First-principles data

Task: estimate the HSE06+BSE result for lithium aluminum oxide (LiAlO2) (No. 122).
Answer: lowest direct exciton binding energy 0.761 eV, spectral position of the lowest-energy bright exciton 6.405 eV and 589 nm refractive index with excitonic contributions included 1.733
In the lab, LiAlO2 (phase not stated) shows a refractive index of 1.6038 (at 589 nm, least principal value).

Q: What does HSE06+BSE give for Al2GaN3 (No. 139) (+0.8% equibiaxial strain in (001))?
A: The lowest direct exciton binding energy is 0.300 eV, the spectral position of the lowest-energy bright exciton is 4.484 eV and the 589 nm refractive index with excitonic contributions included is 2.381.
Experimentally, Al2GaN3 (alloy, P63mc) has a refractive index of 2.176 (film, in the basal plane, prism coupling at 632.8 nm).

Task: estimate the HSE06+BSE result for F6IRb (No. 148).
Answer: lowest direct exciton binding energy 2.199 eV, spectral position of the lowest-energy bright exciton 2.860 eV and 589 nm refractive index with excitonic contributions included 1.772

Task: estimate the HSE06+BSE result for scandium oxyfluoride (ScOF) (No. 216).
Answer: lowest direct exciton binding energy 1.116 eV, spectral position of the lowest-energy bright exciton 6.008 eV and 589 nm refractive index with excitonic contributions included 2.105

Task: estimate the HSE06+BSE result for Cl6K2LaRb (No. 146) (under uniaxial strain of +4.5% in the [0001] direction) (remark: doubtful).
Answer: lowest direct exciton binding energy 2.383 eV, spectral position of the lowest-energy bright exciton 5.065 eV and 589 nm refractive index with excitonic contributions included 1.683

Q: What does HSE06+BSE give for magnesium niobate (MgNb2O6) (No. 38) (in the unit cell of MgV2O6)?
A: The lowest direct exciton binding energy is 1.850 eV, the spectral position of the lowest-energy bright exciton is 3.154 eV and the 589 nm refractive index with excitonic contributions included is 1.911.

Task: estimate the HSE06+BSE result for SrMgC2O6 (R-3).
Answer: lowest direct exciton binding energy 3.486 eV, spectral position of the lowest-energy bright exciton 6.303 eV and 589 nm refractive index with excitonic contributions included 1.676

Task: estimate the HSE06+BSE result for Ba2F6Pb (No. 71) (-0.8% equibiaxial strain in (010)).
Answer: lowest direct exciton binding energy 1.530 eV, spectral position of the lowest-energy bright exciton 5.175 eV and 589 nm refractive index with excitonic contributions included 1.723